Simulation summary

AgPTe (space group Pnma), (100) surface by r²SCAN => electron work function 4.47 eV
Ag2HgSiTe3Se (space group Cm) by HSE06 with spin-orbit coupling => E_g^dir − E_g (HSE06+SOC) 0.00 eV
ZrCuSiAs-type LaZnAsO (space group P4/nmm) by derived from a search for surface states (r2SCAN) => surface-to-bulk band gap ratio (semilocal DFT) 79 %
Cs3BP2 (space group C2/c) by HSE06 => calculated band-gap energy 2.41 eV
Nb2RuIr3 (space group Cmmm) by r²SCAN => cell volume per atom 15.1 Å³/atom
Hf2CoIn (space group C2/m) by r2SCAN+rVV10 => cell volume per atom 19.0 Å³/atom
rocksalt strontium monoxide (space group Fm-3m), H interstitial by the study of a defect (r2SCAN, against HSE06's band edges) => defect formation enthalpy at mid-gap E_F under the growth conditions most favourable to the defect 1.12 eV
Cr2UO6 (space group P-31m) by r2SCAN+U => reaction energy for O2 evolution 1.52 eV per molecule, first-step weight loss due to O2 release 1.8 %
BaSn3O4 (space group P-62c) by HSE06 => calculated direct gap E_g^dir 2.52 eV
In11TiMo12O48 (space group P1) by r2SCAN+U => ρ_calc 6.22 g/cm3, E_hull (compound itself excluded from the hull) 16 meV/atom
(10-10) ordered Ga0.5Al0.5N surface (space group P3m1), atoms: as cut by r2SCAN+rVV10 (remark: from the mean of two faces 0.6 eV apart) => ionization energy (IE) calculated with a semilocal XC functional 5.84 eV, semilocal electron affinity χ = E_vac − E_C 2.45 eV
TlCo3S3 (space group P63/m), NM calculation by r²SCAN => enthalpy of formation -0.22 eV/atom
Sc5Rh2Al4 (space group Pbam), (021) surface by r²SCAN => specific surface energy 1.62 J m⁻²
(001) Ag2CdSiTe3S surface (space group Cm) by r²SCAN => specific surface energy 0.24 J m⁻²
(001) Tb2Pd5Ge2 surface (space group P4/mmm) by RPBE => RPBE adsorption energy of O -1.54 eV, RPBE-calculated adsorption energy E_ads for CO -0.90 eV, relative adsorption energy E_ad(O) − E_ad(CO) at the RPBE level -0.641 eV
HfSiO4 (space group I41/amd) by r²SCAN => enthalpy of formation -3.47 eV/atom [measured: formation enthalpy = -2050.6 kJ/mol (hafnon (zircon structure), 298 K, drop solution calorimetry)]
Zr10In3Bi3 (space group P-62m) by r²SCAN => enthalpy of formation -0.43 eV/atom
cubic BaZrO3 (space group Pm-3m) by DD-RSH-CAM with spin-orbit coupling => calculated band-gap energy 5.81 eV [measured: band gap = 4.74 eV (cubic perovskite, UV-visible transmittance)]
Na2GeSe3 (space group P21/c) by r2SCAN+rVV10 => calculated direct gap E_g^dir 2.16 eV [measured: band gap = 2.6 eV (absorption edge in optical transmission)]
Hf2Mn3Ge (space group P63/mmc) by r²SCAN => ρ_calc 10.23 g/cm3, E_hull (compound itself excluded from the hull) 50 meV/atom, E_coh per atom 4.74 eV/atom, DOS at E_F 0.47 per eV per atom
Ca2Ni12P7 (space group P-6) by r²SCAN => enthalpy of formation -0.72 eV/atom
TmV3O9 (space group C2/c) by r²SCAN => enthalpy of formation -2.84 eV/atom
InGaTe (space group R-3m) by r2SCAN+rVV10 => calculated band-gap energy 0.00 eV
TiNb4Mo3 (space group Pmmm) by r²SCAN => calculated band-gap energy 0.00 eV